TPSS gives Al₂Ru (I4/mmm) (at 5 GPa) (remark: without LO-TO splitting) a highest optical phonon frequency at Γ of 461 1/cm. In experiments on Ge (Fd-3m), the volume is 22.64 Å³/atom (298 K, diffraction). MACE-MPA-0 (machine-learned potential) predicts that diamond-cubic Ge has a volume of 23 Å³ per atom. DFT (PBE) gives TiMg₂SiO₆ (R3) (uniaxially strained by -3% along [11̄00]) a volume of 10 Å³ per atom. DFT (r2SCAN) predicts that Sc₄Y₃N₇ (C2/m) (ordered C2/m structure with 48% unlike-atom pairs) (remark: doubtful) has an electron band mass of 0.23 mₑ. DFT (PBE) predicts that Ni₃IrGeSi₃ (Pm) has a volume of 13 Å³ per atom. DFT (PBE) predicts that W₃Nb₂C₂N₃ (P6̄m2) (+2% isotropic strain within the (0001) plane) has a volume of 11 Å³ per atom. As measured, unstrained SiC (alpha, wurtzite, P63mc) has an electron mass of 0.6 m_e (300 K). DFT (PBE) gives 2H-SiC (-0.75% isotropic strain within the (0001) plane) an electron band mass of 0.36 mₑ. DFT (PBE) predicts that PdCoSe2 (R-3m) (+2.4% biaxial strain in the (0001) plane) has a strain along the (0001) plane normal of -1.225 %. optB88-vdW gives Mg3ZnO4 (Pm-3m) a K0 of 152 GPa. DFT (PBE) gives Ga₂ScYO₆ (P2₁/c) an electron band mass of 0.39 mₑ. When unstrained MoP (P-6m2) is measured, the volume is 14.35 Å³/atom (diffraction). DFT (PBEsol) gives MoP (P6̄m2) (+2.4% isotropic strain within the (0001) plane) a volume of 15 Å³ per atom. r²SCAN+rVV10 predicts that MoSnSe₄ (P6̄m2) has a volume of 23 Å³ per atom.